DFT results

crystal & symmetry & system & theory & remark & result & lab value \\
\hline
cubic PbZrO3 & - & - & PBE & doubtful: it includes the strain energy of another functional's geometry & energy per atom referenced to the I4/m structure 14.95 meV atom⁻¹ & - \\
PbGe9 & No. 44 & - & GFN1-xTB (tight binding) & - & wavenumber of the lowest-lying optical phonon at the Brillouin zone centre (negative if imaginary) 30.11 1/cm & - \\
LiBiWO6 & No. 74 & - & PET-MAD-S 1.6+D3(BJ) (machine-learned potential) & - & volume per atom 15.7 Å³ per atom & - \\
ZnGeTi2O6 & No. 146 & - & r2SCANh & - & calculated band gap 2.42 eV & - \\
ZnSiN2 & No. 160 & - & PET-OMat-S (machine-learned potential) & - & bulk modulus 161 GPa & - \\
ScAlN2 & R-3m & +2% biaxial strain in the (0001) plane & LDA & - & electron effective mass 0.35 mₑ & - \\
In4GaBN6 & Cm & - & PBEsol & - & mh* (harmonic average over directions) 0.239 mₑ & - \\
RuCuAl6 & No. 187 & - & PET-OMat-S (machine-learned potential) & - & volume per atom 15.5 Å³ per atom & - \\
ordered Ge1.5Si1.5N4 & No. 174 & -1% uniaxial strain parallel to [0001] & PET-OMat-S (machine-learned potential) & - & volume per atom 11.5 Å³ per atom & - \\
ordered ReW0.5Mo0.5Te4 & No. 6 & P = 1.5 GPa & r2SCAN+rVV10 & - & volume per atom 25.0 Å³ per atom & - \\
HfIrSi2 & No. 51 & - & rSCAN & - & density of states within about 0.2 eV of the Fermi energy 0.505 states/eV per atom & - \\
Ge2SbGaTe5 & No. 156 & P = 3 GPa & LDA & - & volume per atom 25.9 Å³ per atom & - \\
AuCu2 & P-3m1 & - & PBE & - & volume per atom 14.4 Å³ per atom & - \\
BaPbZr2O6 & Cmmm & - & LDA & - & volume per atom 14.0 Å³ per atom & - \\
ordered W0.25Mo0.75S2 & No. 187 & +1.5% uniaxial strain parallel to [11-20] & GFN1-xTB (tight binding) & doubtful: it relaxed to a cell whose proportions differ from the given one's by over 8% & volume per atom 17.7 Å³ per atom & - \\
NaAgCl2 & P-3m1 & -1.5% biaxial strain in the (0001) plane & GLLB-SC & doubtful & mh* (harmonic average over directions) 1.365 mₑ & - \\
ordered ZrS1.25Se0.75 & - & free-standing 2D crystal, biaxial in-plane strain ε = +0.8% & r2SCAN & - & mh* (harmonic average over directions) 0.242 mₑ & - \\
YGa4AlN6 & No. 156 & - & PBE & - & volume per atom 12.6 Å³ per atom & - \\
rock-salt CdTe & - & - & PBE & - & average band velocity magnitude at EF 5.389 10⁵ m/s; shear modulus (VRH average) 18.74 GPa; VRH Young's modulus 49.66 GPa; c11 83.96 GPa; c12 28.78 GPa; c44 14.41 GPa & CdTe (F-43m): shear modulus = 14.2 GPa; CdTe (zincblende, F-43m): Young's modulus = 37 GPa \\
TaMnNiAl & No. 216 & - & PET-OMat-S (machine-learned potential) & - & bulk modulus 192 GPa & - \\
bcc Ru & - & - & PBE & doubtful: it includes the strain energy of another functional's geometry & ΔE vs. HCP 626.9 meV atom⁻¹ & - \\
BaTiO3 & Amm2 & +1.5% biaxial strain in the (010) plane & rigid-ion Morse (force field) & doubtful & energy difference ΔE with respect to the unstrained lattice 6.025 meV atom⁻¹; average in-plane stress (tensile positive) 4.911 GPa & - \\
B2 IrAl & Pm-3m & - & PBE & doubtful & density of states within about 0.2 eV of the Fermi energy 0.286 states/eV per atom & - \\
Co6ZrSnGe5 & No. 187 & - & PET-OMat-S (machine-learned potential) & - & c44 64.35 GPa & - \\
PbGeTi2O6 & No. 107 & - & PBE & - & volume per atom 14.0 Å³ per atom & - \\
TiN & - & P = 12 GPa & r2SCAN & - & density of states within about 0.2 eV of the Fermi energy 0.387 states/eV per atom; average band velocity magnitude at EF 7.617 10⁵ m/s; polarization-averaged intraband plasma energy 8.109 eV; direction-averaged ρλ 5.876 10⁻¹⁶ Ω m² & TiN (Fm-3m) at ambient pressure: plasma energy = 7 eV \\
CeB6 & No. 221 & +0.5% uniaxial strain parallel to [111] & SevenNet-l3i5 (machine-learned potential) & - & wavenumber of the lowest-lying optical phonon at the Brillouin zone centre (negative if imaginary) 144.5 1/cm & - \\
YFeO3 & P63/mmc & no spin & PBEsol & - & volume per atom 11.7 Å³ per atom & YFeO3 (Pnma): volume = 11.19 Å³/atom (diffraction) \\
delta′-NbN & P63/mmc & - & LDA & - & density of states within about 0.2 eV of the Fermi energy 0.307 states/eV per atom; average band velocity magnitude at EF 4.244 10⁵ m/s & - \\
ordered Ge0.5Sn0.5SSe & - & free-standing 2D crystal, uniaxial Δa/a0 = +1.2%, with a the shortest lattice vector & HSEsol & - & calculated band gap 1.13 eV & - \\
CrN & No. 187 & - & MACE-MPA-0 (machine-learned potential) & without LO-TO splitting & maximum zone-center phonon frequency (no LO-TO splitting) 406 1/cm & CrN (Fm-3m): highest zone-centre phonon = 403 cm⁻¹ (film, 300 K, far-infrared ellipsometry) \\
NbZrN2 & No. 156 & - & r2SCAN+rVV10 & - & density of states within about 0.2 eV of the Fermi energy 0.654 states/eV per atom; average band velocity magnitude at EF 3.046 10⁵ m/s & - \\